NaCuTiS3 (Pnma), F on S's site, site 4c at 0.09 0.25 0.57 by hybrid DFT (HSE06) (remark: further charges may be stable) => (+/0) thermodynamic transition level above the valence band edge 0.62 eV, (+/0) thermodynamic transition level below the conduction band edge 0.33 eV
K2Co(H2P2O7)2·2H2O (P-1), at 300 K by r²SCAN+U => heat-carrier mean free path (median) 8.9 nm, median heat-carrier lifetime 3.6 ps
PtAu2Al6 (Immm), 197Au Mössbauer spectrum by DFT (r2SCAN) => quadrupole splitting ΔE_Q of Au 0.10 mm/s, electric field gradient (EFG) V_zz at gold nuclei 0.91 ×10²¹ V/m², Au-site field-gradient asymmetry parameter 0.37
barite-type BaSeO4, p-type transport by HSE06 + spin-orbit coupling (remark: The holes are so heavy that they may hop rather than move in bands, which the calculation assumes) => largest ratio of power factor to scattering time at 900 K 14 ×10¹⁰ W/(m K² s)
La2ZnAl2 (C2/m) by DFT (r2SCAN) => E_hull 26 meV per atom, cohesive energy E_c 3.75 eV atom⁻¹, DOS at the Fermi level 0.52 per eV per atom, unrenormalized Sommerfeld coefficient γ_0 6.15 mJ/(mol K²)
AgNiTiS3 (P2_1/m) by r²SCAN + spin-orbit coupling => magnetic anisotropy energy density 0.25 MJ/m³, magnetic anisotropy ΔE 0.17 meV per magnetic atom
Hf4ZnAlC2 (P-6m2) by DFT (r2SCAN) => Pugh ratio (K/G) 1.49
BaAgP (P63/mmc) by r²SCAN + spin-orbit coupling (remark: The undoped crystal's own electrons and holes change the coefficient by 10 μV/K or more up to 10¹⁸ per cm³ at 600 K and up to 10¹⁹ at 900 K, and the second set's often at heavier doping and lower temperature too. Those values hang on the gap, and on giving electrons and holes the same relaxation time. r2SCAN usually makes a gap too narrow. HSE06 gives these bands a gap of 0.74 eV) => thermopower S (undoped, c direction, 300 K) -95 uV/K, thermopower S (undoped, c direction, 900 K) -21 uV/K
sulvanite-type Cu3TaTe4(100)/emplectite BiCuS2(001) stack by r²SCAN+rVV10 => work of separation (WoS) 0.35 J/m^2
Mg2La on GaN(10-10) by r²SCAN with HSE06 band edges (remark: this method failed its lab check) => E_c − E_F at the interface 1.07 eV, E_F − E_v at the interface 2.08 eV
M-TbTaO4, tantalum on the terbium site (Ta(Tb)) by r²SCAN with HSE06 band edges (remark: further charges may be stable; 4f levels left out) => (0/−) thermodynamic transition level below the conduction band edge 0.46 eV
Y2Pd2Pb (P4/mbm) by DFT (r2SCAN) => lowest bulk plasmon energy 9.61 eV, width of the hyperbolic frequency range 0.00 eV
YMg4Ir (Pmma) by DFT (r2SCAN) => electric field gradient (EFG) V_zz at iridium nuclei -10.6 ×10²¹ V/m², Ir-site field-gradient asymmetry parameter 0.47, Ir NQCC (absolute value) 208 MHz, highest nuclear quadrupole resonance frequency of iridium 108 MHz
CoPd5Se (P4/mmm) by r²SCAN + spin-orbit coupling => magnetic anisotropy energy density 0.073 MJ/m³, magnetic anisotropy ΔE 0.050 meV per magnetic atom
Ba2Sr2Bi2S (I4/mmm), n-type carriers by HSE06 + spin-orbit coupling => largest ratio of power factor to scattering time at 300 K 2.5 ×10¹⁰ W/(m K² s), largest ratio of power factor to scattering time at 600 K 8.0 ×10¹⁰ W/(m K² s), largest ratio of power factor to scattering time at 900 K 17 ×10¹⁰ W/(m K² s)
C14 TiMn2 by PBE0 => ΔE_f 0.1 eV atom⁻¹; vs experimental value: formation enthalpy -87 kJ/mol (at 298 K, by drop calorimetry)
Sn3F8 (P2_1/c), sulfur at the fluorine position (S(F)), site 4e at 0.31 0.04 0.14 by r²SCAN+rVV10 with HSE06 band edges => (3+/2+) thermodynamic transition level above the valence band edge 0.39 eV
Bi6SiTe10 (R-3m) by r²SCAN+rVV10 (remark: has imaginary modes) => most imaginary phonon frequency -37 cm-1, phonon cutoff frequency 223 cm-1
MgZrN2 (I4_1/amd), oxygen at the nitrogen position (O(N)), in the growth that favours it most by r²SCAN with HSE06 band edges (remark: further charges may be stable) => formation energy in the +1 charge state with the Fermi level at the valence band maximum -1.21 eV, formation energy in the 0 charge state with the Fermi level at the valence band maximum 0.38 eV
Mg3IrIn3 (P6_3/mmc), 193Ir Mössbauer parameters by DFT (r2SCAN) => quadrupole splitting ΔE_Q of Ir -1.09 mm/s, electric field gradient (EFG) V_zz at iridium nuclei -7.09 ×10²¹ V/m², Ir-site field-gradient asymmetry parameter 0.00
Bi2Ge3O9 (P6_3/m), antimony at the germanium position (Sb(Ge)), in the growth that favours it most by r²SCAN with HSE06 band edges => formation energy in the +1 charge state with the Fermi level at the valence band maximum -0.89 eV, formation energy in the 0 charge state with the Fermi level at the valence band maximum 1.79 eV, formation energy in the -1 charge state with the Fermi level at the valence band maximum 3.97 eV
BaNiNpO6 (C2) by r²SCAN+U => one-dimensional rms displacement of Ba atoms at 0 K 0.040 Å, one-dimensional rms displacement of Ni atoms at 0 K 0.041 Å, one-dimensional rms displacement of Np atoms at 0 K 0.028 Å, one-dimensional rms displacement of O atoms at 0 K 0.062 Å
Pt2IrO6 (C2/m) by r²SCAN+rVV10 => unsigned on-site spin magnetic moment (Ir, w/ SOC) 0.24 μB
monoclinic LaVO4, on the r2SCAN structure by G0W0 from r²SCAN => theoretical direct gap E_g^dir 5.59 eV